tantala (Ta₂O₅) (Cmmm, No. 65) by DD-RSH-CAM+SOC => computed E_g (direct) 5.335 eV [observed: Ta2O5 (Amm2): band gap = 4.0 eV (powder, diffuse reflectance)]